DFT results

- Ga in Cmce: PET-OMAD-S (machine-learned potential) volume 19.1 A^3/atom; vs experimental value: volume 19.47 Å³/atom (diffraction)
- Al₄OsRu₃ in Im-3m: PBEsol volume 13.3 A^3/atom
- AuCd in P6₃/mmc: RPBE volume 23.2 A^3/atom; vs experimental value: AuCd (Pm-3m): volume 18.30 Å³/atom (diffraction)
- Br₃FNa₄ in Pm-3m: PBE volume 24.8 A^3/atom
- CuRu in P-6m2: r2SCAN volume 12.8 A^3/atom
- B2 BrCs: PBEsol volume 38.3 A^3/atom
- BeTe in F-43m, +2% uniaxial strain along [111]: PBEsol volume 22.3 A^3/atom
- Ga₃P₂Sb in P3m1: vdW-DF2 volume 26.2 A^3/atom